DFT results

* α-aluminium orthophosphate, uniaxial strain ∥ [11$\bar{2}$0]: +3%, transverse dimensions constant: PBE0@PBE theoretical smallest direct gap 8.377 eV
* CaHfO2Se [Amm2], at 10 GPa: DFT-PBE lattice constant a 5.167 Å, lattice constant b 5.698 Å, lattice constant c 5.686 Å, density 6.538 g/cm³, mean distance to the nearest neighbour 2.293 Å
* cristobalite-type boron arsenate, (001) in-plane biaxial strain of -1.5%: HSE06@PBE theoretical smallest direct gap 6.720 eV
* TiNiAl2 [I4/mmm], +4.5% uniaxial strain along [001]: DFT-r2SCAN (remark: doubtful) energy relative to the unstrained cell -2.257 meV/atom, uniaxial stress, positive in tension 0.119 GPa
* orthorhombic NiPdSi$_{2}$ [Pmn2$_{1}$]: MACE-MPA-0 (machine-learned potential) lowest optical phonon at the zone centre (negative if imaginary) 99.15 cm⁻¹
* monoclinic CdCu$_{2}$O$_{3}$ [Cm]: DFT-PBE volume 13 Å³ per atom
* cubic triiron silicide [Pm$\bar{3}$m]: LAK density of states within about 0.2 eV of the Fermi level 0.329 states/eV per atom, mean Fermi velocity 6.105 10⁵ m/s, spin polarisation near the Fermi level 1.96 %, largest spin moment on one atom 2.818 μB [experimental value: Fe3Si (Fm-3m): ordered moment 2.4 μB (for Fe)]
* hexagonal CdPd [P$\bar{6}$m2]: DFT-r2SCAN volume 17 Å³ per atom [experimental value: CdPd (P4/mmm): volume 16.64 Å³/atom (diffraction)]
* rutile-type silicon(IV) oxide: GW (G0W0@PBE) theoretical band gap 8.2 eV [experimental value: optical gap 8.75 eV (single crystal, 290 K, optical absorption threshold)]
* orthorhombic CoMnPdPt [Pmm2]: DFT-PBEsol net magnetic moment 0.0 μB per atom
* GeSc2Se2Te2 [Imm2]: DFT-PBE (remark: doubtful: the gap is so narrow that the bands may be inverted) hole mass (harmonic mean over directions) 0.207 m_e
* rhombohedral C$_{5}$Ti$_{8}$ [R$\bar{3}$m], (0001) in-plane biaxial strain of +3%: DFT-r2SCAN lattice constant a 6.311 Å, lattice constant c 14.63 Å, density 4.372 g/cm³, mean distance to the nearest neighbour 2.140 Å, shortest distance from C to its first shell of neighbours 2.126 Å, longest distance from C to its first shell of neighbours 2.211 Å [experimental value: unstrained C5Ti8 (trigonal ordered, R-3m): a = 6.115, c = 14.9 Å]
* orthorhombic Cu$_{3}$Se$_{2}$ [Cmm2]: DFT-PBEsol theoretical band gap 0.0 eV
* GeBiSbTe₄, nanosheet, in-plane uniaxial ε = +2%, ⊥ shortest lattice translation: DFT (LDA) ionization potential 5.2 eV
* tetragonal C$_{2}$Cd$_{2}$Co$_{3}$Ni$_{3}$ [P4mm], +1.5% biaxial strain in (110), no Poisson relaxation: DFT-PBE theoretical band gap 0.0 eV
* orthorhombic ordered Hf$_{0.5}$Ti$_{0.5}$O$_{2}$ [Pmn2$_{1}$]: DFT-PBEsol volume 19 Å³ per atom
* tetragonal N$_{4}$Ta$_{3}$W$_{3}$ [P4mm]: DFT (LDA) density of states within about 0.2 eV of the Fermi level 0.287 states/eV per atom
* GaSb [P4/mmm]: DFT-PBEsol density of states within about 0.2 eV of the Fermi level 0.530 states/eV per atom
* β-MnO2 [P42/mnm], -1.5% biaxial strain in the (100) plane, other dimensions held: DFT-PBE theoretical band gap 0.0 eV [experimental value: unstrained MnO2 (P42/mnm): band gap 0.26 eV (powder)]
* InAlO3 [R3m], +0.8% uniaxial strain along [0001]: DFT (LDA) volume 11 Å³ per atom
* orthorhombic InN$_{3}$Sc$_{2}$ [Immm], ε_[100] = -1.2%, uniaxial: DFT-PBE lattice constant a 3.211 Å, lattice constant b 4.602 Å, lattice constant c 9.684 Å, density 5.727 g/cm³, mean distance to the nearest neighbour 2.237 Å, shortest distance from In to its first shell of neighbours 2.301 Å
* trigonal S$_{3}$SeTaW [P3m1]: DFT (LDA) density of states within about 0.2 eV of the Fermi level 0.395 states/eV per atom
* trigonal BGa$_{2}$N$_{4}$Y [P3m1]: PET-MAD-S 1.6 (machine-learned potential) formation energy -0.6 eV per atom
* Sn3PO4F3 [R3], -1% biaxial strain in the (0001) plane: DFT-PBE lattice constant a 12.20 Å, lattice constant c 4.736 Å, density 4.146 g/cm³, mean distance to the nearest neighbour 1.862 Å, shortest distance from F to its first shell of neighbours 2.117 Å, longest distance from F to its first shell of neighbours 2.320 Å [experimental value: unstrained Sn3PO4F3 (R3): a = 11.854, c = 4.627 Å (single crystal, 295 K, single-crystal X-ray diffraction)]